Simulation summary

At the HSE06 level, scheelite-type YVO4 [I4_1/a, tetragonal] (under uniaxial strain of -4.5% in the [001] direction) shows an average strain perpendicular to the loading direction of 1.314 %. At the RS-DDH level, CoAu3C6N6 [P-31m, trigonal] shows a calculated energy band gap of 5.02 eV. At the LDA level, Y2Co5P2 [P4/mmm, tetragonal] shows a net magnetization of 0.06 Bohr magnetons per atom. At the r2SCAN level, Ga2Al2BAs5 [R3m, rhombohedral] (under uniaxial strain of -1.2% in the [0001] direction) shows a V/N of 20.9 Å^3/atom. According to PBEsol, RbKPb2As2 [P3m1, trigonal] has a CBM effective mass of 0.56 m0. According to PET-OMat-S (machine-learned potential), Cr5Ge3C [P6_3/mcm, hexagonal] has a formation energy per atom of -0.02 eV per atom. At the PBEsol level, Sr2NbO4 [I4/mmm] shows a formation energy per atom of -2.88 eV per atom. According to r2SCAN+rVV10, In4Al3N7 [R3m, rhombohedral] has a CBM effective mass of 0.19 m0. According to BEEF-vdW, CsMnRuO6 [P-31m, trigonal] (remark: doubtful) has a net magnetization of 0.21 Bohr magnetons per atom. According to revTPSS, HgMg2S2Te [P3m1, trigonal] (under uniaxial strain of -0.5% in the [0001] direction) has a strain energy of 0.115 meV per atom and an axial stress under uniaxial loading (tensile positive) of -0.268 GPa. At the r2SCAN level, Rb2PdPtO4 [Amm2] (+2.4% biaxial strain in the (100) plane) shows a V/N of 22.4 Å^3/atom. At the HSE06+D3(BJ) level, C8H20AsLiO4 [C2/c] (at 6 GPa) shows a calculated energy band gap of 1.05 eV. At the PBEsol level, Fe14CoCd [Cmmm] shows a DOS within ~0.4 eV of E_F of 0.923 states/eV per atom, a spin polarization ratio near the Fermi energy of 10.64 % and a maximum atom-resolved spin moment of 2.385 μ_B. According to r2SCAN, NiPdGe2 [P2_1/m, monoclinic] has a calculated energy band gap of 0.00 eV. According to PET-MAD-S 1.6 (machine-learned potential), Ag2Au2Sn [P3m1, trigonal] has a V/N of 21.0 Å^3/atom. According to MACE-MPA-0 (machine-learned potential), HfZr2Se6 [P-3m1, trigonal] has a V/N of 23.6 Å^3/atom. At the HSE06 level, Cd5HgS3Te3 [Cm] (+1.6% biaxial strain in the (001) plane, other dimensions held) shows a mean nearest-neighbor separation of 2.656 Å, a min. Hg–1NN distance of 2.657 Å and a longest Hg bond length in the first coordination shell of 2.802 Å. At the r2SCAN level, BaBi2 [C2/m] (remark: doubtful) shows a DOS within ~0.2 eV of E_F of 0.392 states/eV per atom. At the PBEsol level, CaSnO3 [R-3] (+0.75% shear strain between [0001] and [1-100]) shows a CBM effective mass of 0.37 m0. According to MACE-MPA-0 (machine-learned potential), Zr2Pt6B [Fm-3m, cubic] (lattice fixed to that of V2Pt6B) has a bulk modulus B_0 of 286 GPa. According to SCAN, Zr4S5Se2Te [P3m1, trigonal] (under 4 GPa pressure) has a calculated energy band gap of 0.00 eV. At the BEEF-vdW level, Sr2AsCl [R-3m, rhombohedral] shows a formation energy per atom of -1.78 eV per atom. Measurements on YbBO3 (P63/mcm) find a volume of 10.53 Å³/atom (diffraction). According to rSCAN, beta-YbBO3 has a V/N of 11.1 Å^3/atom. According to r2SCAN, Ba2ZrS2Te2 [I4/mmm] has a V/N of 31.9 Å^3/atom.